DFT results

Crystal; Space group; System; Method; Remark; Result; observed
Si₃N₄; -; (0001) slab, thickness ≈ 7 Å, Sb substituted for the outermost N; PBE+D3(BJ); -; calculated direct gap Eg,dir 1.512 eV; -
GaAlAs₂; P3m1; Zn-for-Al substitution (Zn_Al), doped at 1 in 9, biaxially strained by -0.8% in the (0001) plane; PBEsol; -; "calculated widest gap in the density of states around EF 0.695 eV; calculated energy gap between occupied and unoccupied states 0.000 eV"; -
TaWS4; Pmma; sheet, 1 layer; PBE+rVV10L; doubtful: it includes the strain energy of another functional's geometry; formation energy -0.94 eV/atom; -
wurtzite CdSe; P6₃mc; neutral native Se interstitial (Seᵢ), 36-site supercell; PBEsol; -; calculated energy gap between occupied and unoccupied states 0.167 eV; -
GeS; R3m; atomically thin sheet, 2 layers thick; LDA; doubtful; E_vac − E_VBM 6.28 eV; GeS (orthorhombic (GeS-type, Pnma)): ionisation energy 5.7 eV (photoemission)
PtIr2PdGe2Si2; Pm; -; PW91; -; cell volume per atom 15.7 Å³/atom; -
δ′-LiAl₃; Pm-3m; -; PBE+D3; -; "electronic DOS in a window of about ±0.2 eV centered on the Fermi energy 0.307 states/eV per atom; Fermi velocity averaged over the Fermi surface 12.14 10⁵ m/s"; -
CeZrO₂S₂; R3m; atomically thin sheet, 1L nanosheet; PBE; doubtful; E_vac − E_VBM 6.65 eV; -
β-HgS; F-43m; (110) surface, 12.5 Å film; PBE; -; conduction band minimum below the vacuum level 5.01 eV; -
SrZnPF; P4/nmm; (100) surface, 4.0 Å film; PBE; -; "mean NN distance 2.379 Å; geometric slab thickness excluding atomic radii 2.679 Å; shortest interatomic distance 2.370 Å"; -
Al₂FeCo₃; P-3m1; -; PBE; -; total magnetic moment per atom 0.83 μB/atom; -
TaNbC2; P-6m2; (11-20) surface, 6.2 Å film; PW91; -; electronic DOS in a window of about ±0.2 eV centered on the Fermi energy 0.606 states/eV per atom; -
Co₃NiSi₄; R3; neutral vacant Ni site (Va_Ni), 32-site supercell; r²SCAN; -; electronic DOS in a window of about ±0.4 eV centered on the Fermi energy 0.333 states/eV per atom; -
delta-TiH2; Fm-3m; (110) surface, 13.9 Å film; r²SCAN+rVV10; -; electronic DOS in a window of about ±0.2 eV centered on the Fermi energy 0.506 states/eV per atom; -
Al3PAs2; Imm2; -; HSE06@PBE; -; "calculated widest gap in the density of states around EF 2.127 eV; calculated energy gap between occupied and unoccupied states 2.127 eV"; -
rhombohedral perovskite BiAlO₃; -; -; LDA; -; "calculated widest gap in the density of states around EF 2.594 eV; calculated energy gap between occupied and unoccupied states 2.594 eV"; -
layered alpha-LiAlO₂(11-20); -; 7.1 Å slab; PBE; -; "mean NN distance 1.876 Å; geometric slab thickness excluding atomic radii 5.652 Å; shortest interatomic distance 1.771 Å"; -
Ga₂AlAs₂Sb; Cm; -; LDA; doubtful: it includes the strain energy of another functional's geometry; formation energy -0.28 eV/atom; -
Hf₂Ag; I4/mmm; -; PET-OMat-S (machine-learned potential); -; cell volume per atom 20.7 Å³/atom; -
In2GaAlN4; Cm; -; HSE06@PBE; -; "calculated widest gap in the density of states around EF 1.589 eV; calculated energy gap between occupied and unoccupied states 1.589 eV"; -
CoAu(110); P4/mmm; 5.9 Å slab; PBE; -; total magnetic moment per atom 0.97 μB/atom; -
NbSiC2; P-4m2; B substituting for C, 1 in 16; PBEsol; doubtful; electronic DOS in a window of about ±0.4 eV centered on the Fermi energy 0.520 states/eV per atom; -
TiTaNbC₃; I4mm; -; MACE-MPA-0 (machine-learned potential); -; B0 323 GPa; -
Co2NiSi6; I4/mmm; (100) surface, 5.6 Å film; PBEsol; -; surface energy per unit area 1.87 J/m2; -
Sc₃InN₄(110); P4/mmm; 11.4 Å slab; PBE; -; surface energy per unit area 1.00 J/m2; -
diamond (C); -; (110) surface, 5.0 Å thick hydrogen-passivated film; PBE+D3(BJ); -; E_vac − E_VBM 3.51 eV; -
Al5GaP2As3Sb; Cm; Zn substituting for Al (next to 1 As, 1 P and 2 Sb), 10% Zn; r²SCAN; -; calculated energy gap between occupied and unoccupied states 0.000 eV; -
monoclinic AlGaO₃(100); C2/m; 20.9 Å slab; PET-MAD-S 1.6+D3(BJ) (machine-learned potential); -; surface energy per unit area 1.21 J/m2; -
Zn₂SSe; P-4m2; neutral vacant Zn site (Va_Zn), 32-site supercell; PBEsol; -; "average outward displacement of the defect's nearest neighbors -0.125 Å; max. displacement of host atoms 0.211 Å"; -
tetragonal WSi₂(001); I4/mmm; 3.9 Å slab; PBE; -; electronic DOS in a window of about ±0.2 eV centered on the Fermi energy 1.117 states/eV per atom; -
CrGeTe₂; P-3m1; -; PET-OMat-S (machine-learned potential); -; lowest ω_opt(Γ) (< 0 if imaginary) 50.14 cm-1; -
NbWTe₂S₂; -; atomically thin sheet; PBEsol; -; formation energy -0.62 eV/atom; -